First-principles data

MACE-MPA-0 (machine-learned potential) predicts that L12 Fe3Ge ((001)-plane biaxial strain: +3%) has an average volume per atom of 12.3 Å³ per atom. In experiments on unstrained Fe3Ge (P63/mmc), the volume is 12.21 Å³/atom (diffraction).

r²SCAN predicts that Cu3Pb in R-3m has an average volume per atom of 15.5 Å³ per atom.